Simulation summary

crystal & space group & case & functional & remark & result & measured \\
\hline
rhombohedral Hf2Ti3CN4 & R-3m & Hf-site Zr, with 16.7% zirconium & DFT-r2SCAN & - & density of states within about 0.4 eV of the Fermi level 0.363 states/eV per atom & - \\
monoclinic Sc2AlInGa2N6 & C2 & - & SevenNet-l3i5 (machine-learned potential) & - & bulk modulus 182 GPa & - \\
2H-elemental silicon(10-10) & - & H-passivated thin film, t = 6.6 Å & revTPSS & - & computed band gap 1.07 eV & bulk Si (4-layer polytype, P63/mmc): band gap 1.2 eV (optical transmission) \\
WMoTe4 & Pm & sheet, 2 layers & DFT (LDA) & - & computed band gap 0.00 eV & - \\
CuSnO2 & P4/nmm & (100) surface, 5.7 Å film & DFT-PBE & doubtful: it includes the strain energy of another functional's geometry & surface energy 0.43 J/m² & - \\
Bi4SeS5 & P21/m & - & PET-OMat-S (machine-learned potential) & - & highest zone-centre vibration of the computed cell 283.5 cm⁻¹; energy of mixing from Bi2Se3 and Bi2S3 in the Pnma structure 1.580 meV/atom & - \\
PtTe2 & - & P substituting for Te in a sheet, 12.5% P & DFT (LDA) & doubtful & work function 4.71 eV & - \\
monoclinic Ge2SnN4 & Pm & - & PET-OMAD-S (machine-learned potential) & - & bulk modulus 102 GPa & - \\